Compound, Symmetry, measured, Functional, Calculated band-gap energy [eV]
CuRhO2, P63/mmc, "CuRhO2 (R-3m): optical gap = 1.9 eV (roughly, at an unstated temperature, by diffuse reflectance, on a powder)", HSE06, 2.25
Na16In4S7, Cmmm, -, r2SCAN+rVV10, 0.00
LiZnB₃C₃, C2/m, -, HSE06, 0.30
RbAu, Cmcm, -, HSE06, 0.27
Ca₂In, Pnma, -, r2SCAN, 0.00
ordered Hg₀.₅Cd₀.₅O, R3̄m, -, G0W0 with spin-orbit coupling, 2.06
Rb₃Hg₄Ge₃F₁₉, C2/m, -, HSE06, 5.33
BiPoBr, P3̄m1, -, HSE06, 1.15
BaLaO(BO₃), P6̄m2, -, HSE06, 4.53
In2TaBrF6, P-3, -, HSE06, 2.70
LiZnN, P63mc, LiZnN (F-43m): band gap = 1.91 eV (at an unstated temperature), HSE06, 1.34
HgIn2Se4, I-42m, HgIn2Se4 (I-4): band gap = 1.58 eV (experimental column of Table 2), HSE06, 1.37